DFT results

Within DFT (LDA), HgAlSI (P3m1) is found to have a formation energy of -0.67 eV/atom. ZrIr2Ni (P4/mmm) was studied in DFT-PBEsol, where its resistivity at 300 K equals 12.1 μΩ cm. Sc2C (P-3m1) was studied in r2SCAN+D3(BJ), where its lowest optical phonon at the zone centre (negative if imaginary) equals 206.6 cm⁻¹. Within revTPSS, SrAgCuGe2 (I-4m2) is found to have a formation energy of -0.36 eV/atom. Within DFT-PBEsol, LaScO3 (P-6m2) is found to have a long-wavelength refractive index (mean over directions) of 2.001. In the lab, LaScO3 (Pnma) shows a refractive index of 2.15 (film, ellipsometry at 400 nm). Within DFT-PBEsol, Zr2TaCN (C2) (using the Zr2VCN cell parameters) is found to have a density of states within about 0.2 eV of the Fermi level of 0.332 states/eV per atom. zinc-blende BeSe (biaxially strained by -0.8% in the (110) plane) was studied in DFT-r2SCAN, where its density equals 4.288 g/cm³, its mean distance to the nearest neighbour equals 2.223 Å, its shortest distance from Se to its first shell of neighbours equals 2.223 Å, its longest distance from Se to its first shell of neighbours equals 2.233 Å and its strain normal to the (110) plane equals 0.384 %. Experimentally, unstrained BeSe (sphalerite, F-43m) has a density of 4.315 g/cm³. Within DFT-PBEsol, SrLaAuSTe2 (Cmcm) (-0.8% biaxial strain in the (001) plane) (remark: doubtful) is found to have a static dielectric constant of 18.0.